Computed values

## Ir2Ni2SiGe3 [Pm], at 12 GPa
DFT-PBEsol results
length of lattice vector a: 5.392 Å
unit-cell parameter b: 3.321 Å
c-axis lattice parameter: 5.885 Å
mass density: 11.78 g/cm^3
mean nearest-neighbor separation: 2.337 Å
distance from germanium to the closest atom in its first coordination shell: 2.326 Å

## B2 ruthenium aluminide
DFT-PBE results
length of lattice vector a: 3.003 Å
mass density: 7.849 g/cm^3
mean nearest-neighbor separation: 2.601 Å
distance from ruthenium to the closest atom in its first coordination shell: 2.601 Å
first-shell Ru bond distance (max.): 2.601 Å
experimental value: a = 2.992 Å (quoted from Fleischer et al.), density 7.87 g/cm³ (CsCl type (B2), theoretical density)

## Nb2TiVO8 [Pmmm], +1.5% biaxial strain in the (001) plane
DFT-PBEsol results
length of lattice vector a: 2.996 Å
unit-cell parameter b: 6.739 Å
c-axis lattice parameter: 6.650 Å
mass density: 5.103 g/cm^3
mean nearest-neighbor separation: 1.998 Å
distance from titanium to the closest atom in its first coordination shell: 2.013 Å

## Al4CuRh [No. 97]
DFT-PBE results
length of lattice vector a: 6.040 Å
c-axis lattice parameter: 5.058 Å
mass density: 4.938 g/cm^3
mean nearest-neighbor separation: 2.569 Å
distance from rhodium to the closest atom in its first coordination shell: 2.529 Å
first-shell Rh bond distance (max.): 2.589 Å

## HfNbV2O8 [P2/m]
DFT (LDA) results
length of lattice vector a: 4.611 Å
unit-cell parameter b: 3.011 Å
c-axis lattice parameter: 9.234 Å
mass density: 6.494 g/cm^3
mean nearest-neighbor separation: 1.943 Å
lattice parameter β (conventional cell): 90.29 deg

## ZrSi2O6 [No. 21], -2.4% biaxial strain in the (001) plane
DFT-PBEsol results
length of lattice vector a: 5.062 Å
unit-cell parameter b: 9.671 Å
c-axis lattice parameter: 6.189 Å
mass density: 2.668 g/cm^3
mean nearest-neighbor separation: 1.654 Å
distance from oxygen to the closest atom in its first coordination shell: 1.613 Å

## NbHf2SiO8 [No. 115], at 1.5 GPa
DFT-PBE results
length of lattice vector a: 3.488 Å
c-axis lattice parameter: 10.51 Å
mass density: 7.868 g/cm^3
mean nearest-neighbor separation: 1.972 Å
mean distance d_avg of the 4 nearest atoms from the Nb site: 1.979 Å

## ordered AlP0.5As0.5 [No. 156], -0.8% uniaxial strain along [0001]
DFT-PBEsol results
length of lattice vector a: 3.940 Å
c-axis lattice parameter: 6.410 Å
mass density: 3.080 g/cm^3
mean nearest-neighbor separation: 2.389 Å
distance from arsenic to the closest atom in its first coordination shell: 2.430 Å
first-shell As bond distance (max.): 2.453 Å

## Ni6FeOs [No. 12], +3% biaxial strain in the (001) plane
DFT-PBE results
length of lattice vector a: 8.291 Å
unit-cell parameter b: 3.660 Å
c-axis lattice parameter: 6.904 Å
mass density: 10.56 g/cm^3
mean nearest-neighbor separation: 2.497 Å
distance from osmium to the closest atom in its first coordination shell: 2.504 Å

## ordered W0.75Mo0.25Se2 [No. 187]
PBE+D3(BJ) results
length of lattice vector a: 3.280 Å
c-axis lattice parameter: 25.55 Å
mass density: 8.924 g/cm^3
mean nearest-neighbor separation: 2.534 Å
distance from selenium to the closest atom in its first coordination shell: 2.528 Å
first-shell Se bond distance (max.): 2.536 Å

## europium telluride [No. 225]
DFT-PBEsol results
length of lattice vector a: 6.373 Å
mass density: 7.174 g/cm^3
mean nearest-neighbor separation: 3.186 Å
distance from europium to the closest atom in its first coordination shell: 3.186 Å
first-shell Eu bond distance (max.): 3.186 Å
experimental value: a = 6.603 Å (NaCl type), density 6.48 g/cm³

## LaGa2 [P6/mmm], +0.75% biaxial strain in the (0001) plane
DFT-PBEsol results
length of lattice vector a: 4.328 Å
c-axis lattice parameter: 4.342 Å
mass density: 6.563 g/cm^3
mean nearest-neighbor separation: 2.769 Å
distance from lanthanum to the closest atom in its first coordination shell: 3.310 Å
first-shell La bond distance (max.): 3.310 Å
experimental value: unstrained LaGa2 (P6/mmm): a = 4.313, c = 4.415 Å (diffraction)

## cubic BaTiO3 [Pm-3m]
DFT-PBEsol results
length of lattice vector a: 3.982 Å
mass density: 6.133 g/cm^3
mean nearest-neighbor separation: 2.156 Å
distance from titanium to the closest atom in its first coordination shell: 1.991 Å
first-shell Ti bond distance (max.): 1.991 Å
experimental value: a = 3.98 Å (E2_1 (perovskite type)), density 6 g/cm³ (cubic perovskite)

## MnAgF3 [No. 148]
PBE+U results
length of lattice vector a: 5.733 Å
c-axis lattice parameter: 16.36 Å

## Ti4Zr3N7 [No. 71], -1% biaxial strain in the (100) plane
DFT-PBE results
length of lattice vector a: 3.134 Å
unit-cell parameter b: 4.385 Å
c-axis lattice parameter: 21.63 Å
mass density: 6.293 g/cm^3
mean nearest-neighbor separation: 2.151 Å
distance from titanium to the closest atom in its first coordination shell: 2.116 Å

## PtNiSi2 [Pmc21], -3% biaxial strain in the (100) plane
DFT-PBE results
length of lattice vector a: 3.589 Å
unit-cell parameter b: 5.686 Å
c-axis lattice parameter: 5.247 Å
mass density: 9.611 g/cm^3
mean nearest-neighbor separation: 2.317 Å
distance from silicon to the closest atom in its first coordination shell: 2.290 Å

## TiZrBa2O6 [No. 123], -2% uniaxial strain along [110]
DFT-PBEsol results
length of lattice vector a: 5.706 Å
c-axis lattice parameter: 4.121 Å
mass density: 6.310 g/cm^3
mean nearest-neighbor separation: 2.162 Å
distance from titanium to the closest atom in its first coordination shell: 1.923 Å
first-shell Ti bond distance (max.): 2.060 Å

## lithium indium oxide [No. 166]
DFT-PBEsol results
length of lattice vector a: 3.176 Å
c-axis lattice parameter: 14.96 Å
mass density: 5.865 g/cm^3
mean nearest-neighbor separation: 2.206 Å
distance from lithium to the closest atom in its first coordination shell: 2.240 Å
first-shell Li bond distance (max.): 2.240 Å

## Sn2In2CuAg3 [No. 6], +2.4% biaxial strain in the (100) plane
DFT-PBE results
length of lattice vector a: 5.605 Å
unit-cell parameter b: 4.510 Å
c-axis lattice parameter: 6.912 Å
mass density: 8.123 g/cm^3
mean nearest-neighbor separation: 2.792 Å
distance from tin to the closest atom in its first coordination shell: 2.763 Å

## MgZnO2 [R-3m], +0.8% biaxial strain in the (0001) plane
DFT-PBEsol results
length of lattice vector a: 3.031 Å
c-axis lattice parameter: 14.55 Å
mass density: 5.237 g/cm^3
mean nearest-neighbor separation: 2.120 Å
distance from zinc to the closest atom in its first coordination shell: 2.148 Å
first-shell Zn bond distance (max.): 2.148 Å

## SnSi2CGe2 [P3m1], -2% biaxial strain in the (0001) plane
DFT-r2SCAN results
length of lattice vector a: 3.724 Å
c-axis lattice parameter: 9.402 Å
mass density: 4.884 g/cm^3
mean nearest-neighbor separation: 2.170 Å
distance from germanium to the closest atom in its first coordination shell: 2.323 Å
first-shell Ge bond distance (max.): 2.639 Å

## InPdLu [No. 189], +2% biaxial strain in the (0001) plane
DFT-r2SCAN results
length of lattice vector a: 7.779 Å
c-axis lattice parameter: 3.619 Å
mass density: 10.41 g/cm^3
mean nearest-neighbor separation: 2.856 Å
distance from indium to the closest atom in its first coordination shell: 2.745 Å
first-shell In bond distance (max.): 2.894 Å
experimental value: unstrained InPdLu (P-62m): a = 7.62, c = 3.692 Å (room-temperature powder XRD)

## SnTiBa2O6 [No. 123]
DFT-PBE results
length of lattice vector a: 4.119 Å
c-axis lattice parameter: 8.197 Å
mass density: 6.414 g/cm^3
mean nearest-neighbor separation: 2.192 Å

## ruthenium dioxide [No. 136], +1.2% biaxial strain in the (001) plane
DFT-PBEsol results
length of lattice vector a: 4.522 Å
c-axis lattice parameter: 3.065 Å
mass density: 7.052 g/cm^3
mean nearest-neighbor separation: 1.949 Å
distance from ruthenium to the closest atom in its first coordination shell: 1.949 Å
first-shell Ru bond distance (max.): 1.976 Å
experimental value: unstrained RuO2 (rutile, P42/mnm): a = 4.492, c = 3.107 Å (Guinier X-ray diffraction), density 6.97 g/cm³